Calculated properties

Crystal; Symmetry; Case; measured; Theory; Remark; Result
monoclinic zirconium oxide; P21/c, No. 14; +2% [001] uniaxial strain; -; DFT-PBE; doubtful; directionally averaged hole effective mass (harmonic mean) 2.551 m_0
orthorhombic KLaZr2O6; Imm2, No. 44; -; -; vdW-DF-C09; doubtful: it includes the strain energy of another functional's geometry; energy per atom referenced to the Pmma structure 40.62 meV atom⁻¹
simple cubic silicon; -; under an applied pressure of 2.5 GPa; -; GFN1-xTB (tight binding); -; "DOS near EF (about ±0.2 eV) 0.617 states/eV per atom; mean Fermi speed 8.184 10⁵ m/s"
monoclinic ordered Sn0.5Si0.5O2; P2, No. 3; -; -; DFT-PBEsol; -; directionally averaged hole effective mass (harmonic mean) 5.402 m_0
wurtzite GaN; P63mc; -; -; vdW-DF-C09; -; lowest optical phonon frequency at Γ (imaginary shown as negative) 140.6 cm^-1
tetragonal Sr2RuHfO6; I4/m, No. 87; -; -; DFT-PBE; -; average volume per atom 13.2 Å3/atom
cubic barium tin oxide; Pm-3m, No. 221; +0.5% [111] uniaxial strain; unstrained BaSnO3 (cubic perovskite, Pm-3m): smallest direct gap = 3.1 eV (single crystal, optical transmission); GW (G₀W₀@PBE); -; calculated direct gap Eg,dir 2.543 eV
BaS2; Cmcm; -; -; DFT-PBEsol; -; static k value 10.1
CdO; -; sheet; -; LDA+U; doubtful; vacuum work function 4.75 eV
orthorhombic ScSbO4; Cmmm, No. 65; -; -; DFT (LDA); -; directionally averaged hole effective mass (harmonic mean) 1.682 m_0
Bi6SSe4Te4; -; 2D sheet; -; DFT (r2SCAN); -; "mean nearest-neighbor separation 2.976 Å; thickness between the outermost atoms 7.269 Å; cell length a 7.357 Å; b-axis length 12.74 Å; ⟨dNN⟩ (Bi site, 6-fold coordination) 3.028 Å"
hexagonal germanium monoselenide; P63mc, No. 186; -; GeSe (Pnma): smallest direct gap = 1.15 eV (single crystal, room-temperature absorption); DFT (LDA); -; calculated direct gap Eg,dir 0.716 eV